DFT results

chalcopyrite CdGeP2 [I-42d] by HSE06 → cell volume per atom 22.5 A^3/atom; vs expt.: volume 22.15 Å³/atom (diffraction)
ordered Sn₀.₂₅Ge₀.₇₅Te [R3m, rhombohedral] by r2SCAN+rVV10 → cell volume per atom 28.8 A^3/atom
spinel Cr₂MgO₄ by r2SCAN+U → cell volume per atom 10.4 A^3/atom; vs expt.: volume 10.33 Å³/atom (diffraction)
ScYO₃ [Pnma, orthorhombic] by r2SCAN+rVV10 → cell volume per atom 12.2 A^3/atom
MgAl2SiN4 [Pmn21] by r2SCAN → cell volume per atom 10.5 A^3/atom
Mg₂BiAg₃O₆ [R-3c, rhombohedral] by r2SCAN → cell volume per atom 13.5 A^3/atom
NbZrN₂ [P4/mmm, tetragonal] by r2SCAN → cell volume per atom 11.4 A^3/atom
LaBaSi₂ [Cmcm, orthorhombic] by r2SCAN → cell volume per atom 29.7 A^3/atom
Bi4O7 [P-1] by r2SCAN → cell volume per atom 15.7 A^3/atom; vs expt.: volume 15.47 Å³/atom (diffraction)
Fe₂ThGe₂ [I4/mmm, tetragonal] by r2SCAN → cell volume per atom 17.6 A^3/atom
YRh4Ge2 [Pnma] by r2SCAN → cell volume per atom 15.5 A^3/atom
Ba2SrIr [Cmcm] by r2SCAN+rVV10 → cell volume per atom 39.2 A^3/atom
ScBiO₄ [P2/c, monoclinic] by HSEsol → cell volume per atom 12.2 A^3/atom
rock salt BiY [Fm-3m, cubic] by r2SCAN → cell volume per atom 31.6 A^3/atom
NiAsO₃ [P-31m, trigonal] by r2SCAN+U → cell volume per atom 12.6 A^3/atom
Al₂BeO₄ [Pnma, orthorhombic] by r2SCAN → cell volume per atom 8.1 A^3/atom; vs expt.: volume 8.16 Å³/atom (diffraction)